Computed values

tetragonal HfPdNi2Ge2 (hafnium palladium nickel germanide) (P4mm), shear strain of +3.6% between the [100] and [001] directions by PBE -> average DOS within approximately ±0.2 eV of the Fermi level 0.978 states/eV per atom
tetragonal CuSnO2 (copper tin oxide) (P4mm), pressure: 2 GPa by r2SCAN+rVV10 -> average DOS within approximately ±0.2 eV of the Fermi level 0.382 states/eV per atom, average v_F 3.908 10⁵ m/s
tetragonal WRuN (tungsten ruthenium nitride) (P4/nmm), uniaxial [100] strain of +1.2% by vdW-DF-cx -> average DOS within approximately ±0.2 eV of the Fermi level 0.706 states/eV per atom
face-centered cubic Ru by PBEsol -> average DOS within approximately ±0.2 eV of the Fermi level 1.052 states/eV per atom, average v_F 6.968 10⁵ m/s, Hill shear modulus 210.0 GPa, Young's modulus (Voigt–Reuss–Hill average) 523.4 GPa, C11 529.1 GPa, C12 251.6 GPa; vs measured: Ru (P63/mmc): shear modulus 172.7 GPa, Young's modulus 414 GPa (static)
monoclinic HfZrTi2Si4 (hafnium zirconium titanium silicide) (Pm), biaxial ε_∥ = +1%, (001) plane by PBE -> average DOS within approximately ±0.2 eV of the Fermi level 0.295 states/eV per atom, total energy per atom referenced to zero strain 2.575 meV/atom, average of the two in-plane principal stresses (tension taken as positive) 2.604 GPa
fcc Ag, pressure: 6 GPa by PBEsol -> average DOS within approximately ±0.2 eV of the Fermi level 0.255 states/eV per atom, average v_F 14.43 10⁵ m/s, melting temperature T_m 1525 K; vs measured: Ag (Fm-3m) at ambient pressure: melting point 960 °C (99.9% Ag)
trigonal InGa2PSb2 (P3m1) by revPBE -> average DOS within approximately ±0.2 eV of the Fermi level 0.098 states/eV per atom
monoclinic CrNbB7C (Pm), keeping the VCrB7C lattice by r2SCAN -> average DOS within approximately ±0.2 eV of the Fermi level 0.091 states/eV per atom
orthorhombic VWSi4 (vanadium tungsten silicide) (F222) by LDA -> average DOS within approximately ±0.2 eV of the Fermi level 0.506 states/eV per atom
tetragonal TaPbGe2 (tantalum lead germanide) (P-4m2) by PBEsol -> average DOS within approximately ±0.2 eV of the Fermi level 0.616 states/eV per atom, average v_F 4.737 10⁵ m/s
hexagonal MoWO2S2 (P-6m2), biaxial ε_∥ = +2%, (0001) plane by PBE+D3(BJ) -> average DOS within approximately ±0.2 eV of the Fermi level 0.139 states/eV per atom, total energy per atom referenced to zero strain 13.46 meV/atom, average of the two in-plane principal stresses (tension taken as positive) 7.574 GPa
B2 RhFe (Pm-3m), -4.5% equibiaxial strain in (001), other strain components zero by r2SCAN -> average DOS within approximately ±0.2 eV of the Fermi level 0.723 states/eV per atom, average v_F 3.704 10⁵ m/s, spin polarization near E_F -78.35 %, maximum spin magnetic moment on a single atom 3.295 μB, total energy per atom referenced to zero strain 93.28 meV/atom, average of the two in-plane principal stresses (tension taken as positive) -27.54 GPa; vs measured: unstrained RhFe (CsCl structure, Pm-3m): ordered moment 3 μB (for Fe, neutron scattering)
monoclinic CoPd2NiGe4 (cobalt palladium nickel germanide) (Pm), -1.5% equibiaxial strain in (001), other strain components zero by r2SCAN+rVV10 -> average DOS within approximately ±0.2 eV of the Fermi level 0.297 states/eV per atom
VNbS2Se2, ultrathin sheet by PBEsol -> average DOS within approximately ±0.2 eV of the Fermi level 0.622 states/eV per atom, spin polarization near E_F 6.38 %
ZrGa2 (Fddd) by PBE -> average DOS within approximately ±0.2 eV of the Fermi level 0.753 states/eV per atom
CsCl-type AuLi, biaxial ε_∥ = +2%, (111) plane by PW91 -> average DOS within approximately ±0.2 eV of the Fermi level 0.229 states/eV per atom, average v_F 11.14 10⁵ m/s, total energy per atom referenced to zero strain 4.340 meV/atom, average of the two in-plane principal stresses (tension taken as positive) 2.243 GPa
WNbS2Se2, ultrathin sheet, in-plane strain: +1.5%, biaxial by PBE -> average DOS within approximately ±0.2 eV of the Fermi level 0.496 states/eV per atom, total energy per atom referenced to zero strain 4.052 meV/atom, avg. in-plane σ_2D (tension > 0) 1.361 N/m
tetragonal CaSnBi2 intermetallic (P4/mmm) by PBEsol -> average DOS within approximately ±0.2 eV of the Fermi level 0.550 states/eV per atom
cubic YHg intermetallic (Pm-3m), biaxial ε_∥ = -1%, (001) plane by LDA (VWN) -> average DOS within approximately ±0.2 eV of the Fermi level 1.202 states/eV per atom, average v_F 3.117 10⁵ m/s
SrIr2 (Fd-3m) by PW91+SOC -> average DOS within approximately ±0.2 eV of the Fermi level 1.035 states/eV per atom
Co3NiPt4 (Im-3m) by LDA (VWN) -> average DOS within approximately ±0.2 eV of the Fermi level 1.926 states/eV per atom, spin polarization near E_F -78.96 %, maximum spin magnetic moment on a single atom 1.958 μB
tetragonal Zn3Sn intermetallic (I4/mmm) by AM05 -> average DOS within approximately ±0.2 eV of the Fermi level 0.311 states/eV per atom, average v_F 14.89 10⁵ m/s
monoclinic Pd2GeBi (Cm), uniaxial [100] strain of +0.5% by PW91 -> average DOS within approximately ±0.2 eV of the Fermi level 0.354 states/eV per atom
TaWRu3Co3 (P4mm), +0.75% biaxial strain in the (001) plane by PBEsol+SOC -> average DOS within approximately ±0.2 eV of the Fermi level 0.917 states/eV per atom